Calculated properties

* Cu3Au-type Ir3V: MACE-MPA-0 (machine-learned potential) V/N 14.2 Å³/atom; vs experiment: volume = 13.83 Å³/atom (diffraction)
* CrRu3Zn2 intermetallic (space group P4/mmm): DFT-PBEsol V/N 13.0 Å³/atom
* AsPTe2S4 (space group P1), 1 + 1 superlattice: B3LYP calculated band gap E_g 2.02 eV
* Fe2CoGe (space group F-43m): PET-OMat-S (machine-learned potential) compression modulus 199 GPa